Simulation summary

- PtSnS4 (P-3m1): DFT-LDA directionally averaged hole effective mass (harmonic mean) 1.414 m0
- AlInPSb (R3m), under biaxial strain of -2% in the (0001) plane: DFT-LDA mean atomic volume 25.7 Å³/atom
- AlGaIn2N4 (Pm): GW (G0W0@PBE) calculated VBM–CBM gap 1.67 eV
- Ni2Pt2GeSi3 (Pm), under biaxial strain of -1% in the (100) plane: DFT (PBE) longest Pt bond length in the first coordination shell 2.935 angstrom, lattice strain perpendicular to the (100) planes 0.930 %
- B2NSb (P-4m2): DFT (r2SCAN) near-Fermi-level density of states (DOS, window half-width ≈ 0.2 eV) 0.346 states/eV per atom, mean Fermi velocity ⟨v_F⟩ 6.438 10⁵ m/s
- rhombohedral aluminum carbide, under biaxial strain of +3.6% in the (11-20) plane, other dimensions fixed: DFT (r2SCAN) directionally averaged hole effective mass (harmonic mean) 0.637 m0
- nickel nitride (P6_322): RPBE (remark: doubtful: it includes the strain energy of another functional's geometry) formation enthalpy 0.11 eV atom⁻¹
- CuLi2CsS2 (P-6m2): DFT (PBEsol) near-Fermi-level density of states (DOS, window half-width ≈ 0.2 eV) 0.180 states/eV per atom
- zinc-blende gallium antimonide (F-43m), using the AlSb cell parameters: RPBE (remark: without LO-TO splitting) highest Γ-point phonon frequency 204 cm-1; vs expt.: unstrained GaSb (zinc blende, F-43m): highest zone-centre phonon = 225.6 cm⁻¹ (Raman scattering)
- Ni2NCl (P-4m2): DFT-LDA mean atomic volume 11.9 Å³/atom
- ZnMgGe2O6 (R3): MACE-MPA-0 (machine-learned potential) lowest zone-center optical phonon frequency (negative if imaginary) 144.0 cm-1
- GaTlSSe (P3m1), under biaxial strain of +2.25% in the (0001) plane: PBEsol0 (remark: doubtful: the step to a band edge, which was taken from another method's bands, may not hold here) calculated lowest direct band-gap energy E_dir 0.912 eV
- filled skutterudite Os4YP12: MACE-MPA-0 (machine-learned potential) (remark: without LO-TO splitting) highest Γ-point phonon frequency 430 cm-1
- H-LaBO3 (P21/m): DFT (PBE) formation enthalpy -3.11 eV atom⁻¹
- Ge13Si3 (Cm): DFT (PBEsol) (remark: doubtful: the gap is so narrow that the bands may be crossed or inverted) calculated VBM–CBM gap 0.06 eV
- Cu3Se2 (Cmm2), under biaxial strain of -3.6% in the (001) plane: DFT (PBEsol) near-Fermi-level density of states (DOS, window half-width ≈ 0.2 eV) 0.752 states/eV per atom
- Sn3GeSi2N8 (Pm): DFT (PBE) calculated lowest direct band-gap energy E_dir 1.175 eV
- NiPdCoFe (Pmmm): DFT (PBE) length of lattice vector a 3.621 angstrom, b lattice parameter 3.635 angstrom, unit-cell parameter c 3.754 angstrom, ρ_calc 9.403 g/cc, mean nearest-neighbor separation 2.566 angstrom
- RhNbS4, 2D form: DFT-LDA VBM depth below vacuum 5.97 eV
- scandium nitride (P6_3mc), using the InN cell parameters: PET-OMat-S (machine-learned potential) (remark: without LO-TO splitting) highest Γ-point phonon frequency 507 cm-1; vs expt.: ScN (Fm-3m): highest zone-centre phonon = 340.7 cm⁻¹ (film, spectroscopic ellipsometry)
- Pb4SSe2Te (Cm), under biaxial strain of +0.75% in the (100) plane: DFT (PBEsol) E_strain 0.667 meV per atom, mean in-plane stress (negative in compression) 0.510 GPa
- NbScLi4N4 (P2/m), using the Li4YNbN4 cell parameters: HSE03 calculated VBM–CBM gap 1.71 eV
- lithium thiogallate (P2_1), +1.2% [100] uniaxial strain: DFT (PBEsol) E_strain 0.397 meV per atom, tension-positive uniaxial stress 0.612 GPa
- SnGe9 (Imm2): GFN1-xTB (tight binding) (remark: without LO-TO splitting) highest Γ-point phonon frequency 238 cm-1
- B1 potassium fluoride, P = 10 GPa: DFT (r2SCAN) conduction-band effective mass 0.52 m0
- HfTaC (P3m1): revTPSS near-Fermi-level density of states (DOS, window half-width ≈ 0.2 eV) 0.918 states/eV per atom, mean Fermi velocity ⟨v_F⟩ 3.064 10⁵ m/s
- NbTaV2C4 (C2/m): DFT (r2SCAN) near-Fermi-level density of states (DOS, window half-width ≈ 0.2 eV) 0.403 states/eV per atom
- SbAs (R3m), +3% shear strain between [11-20] and [0001]: SevenNet-l3i5 (machine-learned potential) lowest zone-center optical phonon frequency (negative if imaginary) 125.8 cm-1
- Ti2NbO6 (P-3m1): MACE-MPA-0 (machine-learned potential) c11 308.8 GPa, c12 147.4 GPa, c13 203.3 GPa, c33 249.6 GPa, c44 129.7 GPa
- Al2ScN3 (P3m1): hybrid DFT (HSE06) calculated lowest direct band-gap energy E_dir 4.271 eV
- Ni7IrGe2Si6 (Pm), under biaxial strain of +3% in the (001) plane: MACE-MPA-0 (machine-learned potential) mean atomic volume 13.1 Å³/atom
- Ge2ZrO6 (Immm): DFT (PBEsol) mean atomic volume 9.9 Å³/atom